DFT results

r2SCAN+rVV10 run on NaSb3O4Br2 (Amm2, No. 38) finished: a-axis lattice thermal conductivity at 300 K (r2SCAN, phonon BTE) = 3.47 W m-1 K-1, lattice thermal conductivity along the b axis at 300 K (BTE, r2SCAN) = 3.59 W m-1 K-1, c-axis κ_lat at 300 K from first-principles Boltzmann transport (r²SCAN) = 1.32 W m-1 K-1, phonon mean free path at 50% cumulative lattice thermal conductivity at 300 K (BTE, r2SCAN) = 18.0 nm, directionally averaged lattice thermal conductivity κl at 300 K for a monoisotopic composition (Peierls–Boltzmann equation, r2SCAN) = 2.80 W m-1 K-1, fractional four-phonon contribution to the inverse lifetime of heat-carrying phonons at 300 K from Boltzmann transport theory at the r2SCAN level = 9.9 %
first-order quasi-harmonic phonons in HSE06 (with r2SCAN's k-mesh correction) run on chalcopyrite silver aluminium diselenide finished: highest directional linear thermal expansivity at T = 300 K calculated with HSE06 = 14.5 ppm/K
phonons at Γ and the response to a field (r2SCAN+rVV10) run on SiTe2 (silicon ditelluride) (C2/c, No. 15) finished: static dielectric constant used in AMSET = 11.1, effective polar phonon energy = 21 meV
r2SCAN run on aluminum tin sulfide Al2Sn2S5 (Pna21, No. 33) finished: incompressibility = 26 GPa
Boltzmann equation in r2SCAN+rVV10 run on bismuth indium telluride BiInTe (P-3m1, No. 164), temperature: 300 finished: r2SCAN BTE mode-averaged phonon linewidth normalized by frequency at 300 K = 1.12 %, off-diagonal share of the lattice thermal conductivity at 300 K from r2SCAN Boltzmann transport = 0.88 %
Kwant, on bands from HSE06 with spin-orbit coupling run on rubidium lead oxide Rb2PbO2 (P-1, No. 2) finished: reverse tunneling current at VR = 0.3 V = -3.7 log₁₀ of A/cm²
r2SCAN+U run on Zn2Ge3O8 (P63mc, No. 186) finished: incompressibility = 175 GPa
phonons at Γ and the response to a field (r2SCAN+rVV10) run on AcN (actinium mononitride) (P63mc, No. 186) finished: static dielectric constant used in AMSET = 13.9, effective polar phonon energy = 61 meV
phonons at Γ and the response to a field (r2SCAN+rVV10) run on CdAl4Sb4S (I-4, No. 82), temperature: 600, bands: hse06, carriers: holes, doping: 19 finished: static dielectric constant used in AMSET = 13.0, effective polar phonon energy = 37 meV
r2SCAN+rVV10 run on Ag2CdGeTe4 (I-4, No. 82) finished: a-axis lattice thermal conductivity at 300 K (r2SCAN, phonon BTE) = 0.85 W m-1 K-1, lattice thermal conductivity along the b axis at 300 K (BTE, r2SCAN) = 0.85 W m-1 K-1, c-axis κ_lat at 300 K from first-principles Boltzmann transport (r²SCAN) = 0.80 W m-1 K-1, phonon mean free path at 50% cumulative lattice thermal conductivity at 300 K (BTE, r2SCAN) = 29.6 nm, directionally averaged lattice thermal conductivity κl at 300 K for a monoisotopic composition (Peierls–Boltzmann equation, r2SCAN) = 0.84 W m-1 K-1, fractional four-phonon contribution to the inverse lifetime of heat-carrying phonons at 300 K from Boltzmann transport theory at the r2SCAN level = 28.1 %
HSE06 with spin-orbit coupling run on Sb2Te2S (R-3m, No. 166) finished: E_inv (HSE06, negative for inverted bands) = -0.27 eV, HSE06 band gap including spin–orbit coupling = 0.26 eV, HSE06 topologically non-trivial gap = 0.26 eV
Meep, on r2SCAN with the gap of HSE06 run on gadolinium zirconate pyrochlore finished: wire-grid extinction ratio (ER) at λ = 248 nm = 0.2 dB, WGP transmission T (λ = 248 nm) = 99 %
r2SCAN run on Ga8O5(BO4)(BO3)3(10-1) surface (Cm, No. 8) finished: γ_surf = 1.0 J/m²
r2SCAN+rVV10 run on indium tin telluride In2SnTe (I-42d, No. 122) finished: DOS effective mass of electrons mde = 0.01 m_0, m*_DOS,h = 1.08 m_0, minimum interband spacing to the next-higher band over near-edge electron states = 1.32 eV, effective electron mass mn* in the direction of lowest mass = 0.02 m_0, m*e along the heaviest axis = 0.02 m_0, abs(Ec↑ − Ec↓) = 0.00 eV
AMSET without the carriers' screening of phonons (r2SCAN's bands fitted to HSE06's, with spin-orbit coupling) run on Ag2ZnSiS4 (Pc) finished: μp at 600 K from AMSET = 3 cm2/V·s, maximum p-type power factor at 600 K from AMSET = 3.9 μW/(cm K²), AMSET-predicted Seebeck coefficient α at nh = 10¹⁹ cm⁻³ and T = 600 K = 453 μV/K, peak p-type ZT at 600 K with an assumed lattice thermal conductivity = 0.19, AMSET-calculated p-type mobility at 600 K along the axis with the second-highest mobility = 3 cm2/V·s, inverse hole lifetime due to polar phonons in the impurity-free crystal at 600 K = 245.8 per ps
HSE06 run on Ge2SeS (Pmc21, No. 26) finished: theoretical lowest direct bandgap = 1.61 eV; vs experiment: Ge2SeS (alloy, Pnma): smallest direct gap = 1.38 eV (polarised absorption and photoreflectance)